| compound | symmetry | system | experiment | method | remark | result |
|---|---|---|---|---|---|---|
| SrCaNBr | P6_3mc | - | - | G0W0+BSE | - | binding energy of the lowest direct exciton 0.643 eV; energy of the lowest bright exciton 3.260 eV; refractive index at 589 nm with excitons 2.237 |
| half-Heusler YPdSb | F-43m | - | - | PET-MAD-S 1.6+D3(BJ) (machine-learned potential) | - | lowest optical phonon at the zone centre (negative if imaginary) 148.4 cm⁻¹ |
| Si5Ge3Sn2 | R3m | at 2 GPa | - | r2SCAN meta-GGA | - | volume 23.0 Å³/atom |
| ordered Ge0.75Sn0.25 | R-3m | - | - | PET-OMat-S (machine-learned potential) | metallic, and in good metals electrons carry most of the heat; the lattice part leaves out scattering by electrons, so may be too high | mean lattice thermal conductivity at 300 K 17.64 W/(m K); lattice thermal conductivity across the c axis at 300 K 19.75 W/(m K); lattice thermal conductivity along the c axis at 300 K 13.43 W/(m K); mean lattice thermal conductivity at 300 K with a single isotope of each element 19.05 W/(m K) |
| LiAgAl2Se3Te | P1 | - | - | PET-OMAD-S (machine-learned potential) | - | transverse speed of sound in a polycrystal 1.936 km/s; elastic Debye temperature 221.5 K |
| indium monotelluride-II | - | +1.2% biaxial strain in the (111) plane | unstrained InTe (I4/mcm): band gap 0.22 eV (polycrystal, optical absorption) | HSE06 hybrid DFT | - | calculated band gap 0.00 eV |
| Hg2OS | Cm | - | - | r2SCAN meta-GGA | - | density 9.039 g/cm³; mean distance to the nearest neighbour 2.289 Å; lattice constant a 13.28 Å; lattice constant b 3.896 Å; lattice constant c 6.546 Å; β of the conventional cell 102.9 ° |
| Al3B2As5 | Imm2 | - | - | PBEsol+D3(BJ) | doubtful: it includes the strain energy of another functional's geometry | energy of formation -0.08 eV/atom |
| MgAs2O6 | P-31m | -0.8% uniaxial strain along [11-20] | - | HSE06 hybrid DFT | - | calculated smallest direct gap 5.696 eV; energy relative to the unstrained cell 0.659 meV/atom; uniaxial stress, positive in tension -2.645 GPa |
| bismuth oxyselenide (Bi2O2Se) | Immm | - | Bi2O2Se (I4/mmm): electron mass 0.37 m_e (along c) | r2SCAN meta-GGA | - | mean electron mass 0.32 m_e |
| AlB2-type BaGa2 | - | - | - | r2SCAN meta-GGA | - | density of states within about 0.4 eV of the Fermi level 0.528 states/eV per atom; Drude plasma energy (mean over directions) 2.965 eV; Drude plasma energy (in the basal plane) 3.423 eV; Drude plasma energy (along c) 1.716 eV; resistivity times mean free path, ρλ (mean over directions) 25.54 10⁻¹⁶ Ω m²; resistivity times mean free path, ρλ (in the basal plane) 19.46 10⁻¹⁶ Ω m² |
| barium yttrium oxide (BaY2O4) | Cmcm | on the lattice of BaLa2O4 | - | HSE06 hybrid DFT | - | calculated smallest direct gap 4.601 eV |
| hafnium titanium silicide HfTiSi | I4/mmm | - | - | DFT (PBEsol) | - | lowest optical phonon at the zone centre (negative if imaginary) 105.9 cm⁻¹ |
| CaTe | P63/mmc | at 1.5 GPa, started as wurtzite | CaTe (Fm-3m) at ambient pressure: optical gap 4.1 eV | GW (G0W0@HSE06) | - | calculated band gap 3.79 eV |
| ordered HgS0.25Se0.75 | Pmmm | - | - | vdW-DF3-opt2 | doubtful: it includes the strain energy of another functional's geometry | energy of formation -0.07 eV/atom |
| L12 CrPt3 | Pm-3m | - | a = 3.873 Å (diffraction) | r2SCAN meta-GGA | - | lattice constant a 3.896 Å; density 17.90 g/cm³; mean distance to the nearest neighbour 2.755 Å; mean distance from Pt to its 12 nearest neighbours 2.755 Å |
| intermetallic LaTi2Zn4 | I4/mmm | - | - | DFT (PBEsol) | - | density of states within about 0.2 eV of the Fermi level 0.663 states/eV per atom; shear modulus (Hill average) 62.07 GPa; Young's modulus (Hill average) 152.9 GPa; elastic constant C11 173.8 GPa; elastic constant C12 59.53 GPa; elastic constant C13 51.36 GPa |
| AlB2N3 | Imm2 | - | - | r2SCAN0 | - | calculated band gap 5.55 eV |
| palladium copper sulfide PdCuS2 | Pmna | on the lattice of PtCuS2 | - | HSE06 hybrid DFT | - | density of states within about 0.2 eV of the Fermi level 0.241 states/eV per atom |
| TiWS2Te2 | P-6m2 | +2% uniaxial strain along [11-20], other dimensions held | - | HSE06 hybrid DFT | - | largest spin moment on one atom 0.088 μB |
| barium gallium telluride BaGa2Te4 | Cccm | on the lattice of SrGa2Te4 | - | DFT (PBEsol) | - | calculated band gap 0.26 eV |
| CdGa4P4Se | R3m | - | - | r2SCAN meta-GGA | doubtful | mean lattice thermal conductivity at 300 K 14.92 W/(m K); lattice thermal conductivity along the c axis at 300 K 5.800 W/(m K); mean lattice thermal conductivity at 300 K with a single isotope of each element 15.58 W/(m K) |
| tellurium dioxide (TeO2) | Ima2 | - | TeO2 (P41212): formation enthalpy -77.1 kcal/mol (298 K) | HSE06 hybrid DFT | doubtful: it includes the strain energy of another functional's geometry | energy of formation -0.89 eV/atom |
| Ti2InSi | P4/mmm | - | - | DFT (PBEsol) | - | elastic constant C33 218.5 GPa; elastic constant C44 78.24 GPa; Drude plasma energy (mean over directions) 3.729 eV; Drude plasma energy (in the basal plane) 4.052 eV; Drude plasma energy (along c) 2.978 eV; resistivity times mean free path, ρλ (mean over directions) 15.40 10⁻¹⁶ Ω m² |